Calculated properties

Task: estimate the PET-OMAD-S (machine-learned potential) result for D03 Mg₃La.
Answer: volume 26 Å³ per atom
Experiment gives Mg3La (Fm-3m) a volume of 26.29 Å³/atom (diffraction).

Q: What does GGA-PBEsol give for Na₄AgCl₃Br₂ (space group Immm, No. 71)?
A: The volume is 23 Å³ per atom.

Task: estimate the PET-MAD-S 1.6 (machine-learned potential) result for InAl₂P₂As (space group P3m1, No. 156).
Answer: volume 23 Å³ per atom

Q: What does PET-OMat-S (machine-learned potential) give for 4H-Ag (space group P63/mmc)?
A: The volume is 18 Å³ per atom.
When it is measured, the volume is 18.04 Å³/atom (diffraction).

Q: What does GGA-PBE give for NiPdSi (space group Amm2)?
A: The volume is 13 Å³ per atom.

Task: estimate the GGA-PBE result for ordered Sn₀.₅Si₀.₅O₂ (space group F222, No. 22).
Answer: volume 18 Å³ per atom

Q: What does GGA-PBE give for TaVH (space group Fdd2, No. 43)?
A: The volume is 11 Å³ per atom.

Task: estimate the PET-OMat-S (machine-learned potential) result for Li2TaNbO6 (space group R3).
Answer: volume 11 Å³ per atom

Task: estimate the r²SCAN+D3(BJ) result for Ga12Te9Se2S (space group P31m).
Answer: volume 29 Å³ per atom

Q: What does PET-MAD-S 1.6 (machine-learned potential) give for Nb₂VSn (space group Ama2, No. 40)?
A: The volume is 17 Å³ per atom.

Q: What does EAM (force field) give for TaWMo (space group Cmmm)?
A: The volume is 16 Å³ per atom.

Task: estimate the SevenNet-l3i5 (machine-learned potential) result for zinc-blende HgSe (space group F4̄3m, No. 216).
Answer: volume 31 Å³ per atom
Experimentally, it has a volume of 28.15 Å³/atom (diffraction).

Q: What does GGA-PBEsol give for Ti2NbCN2 (space group Imm2)?
A: The volume is 10 Å³ per atom.

Q: What does WC give for SnS₂ (space group I4̄2d, No. 122) (remark: doubtful: it relaxed to a cell whose proportions differ from the given one's by over 8%)?
A: The volume is 27 Å³ per atom.

Q: What does r²SCAN give for Si4SnGe3 (space group Pm-3m)?
A: The volume is 19 Å³ per atom.

Task: estimate the GGA-PBEsol result for In₂NP (space group P3m1, No. 156).
Answer: volume 20 Å³ per atom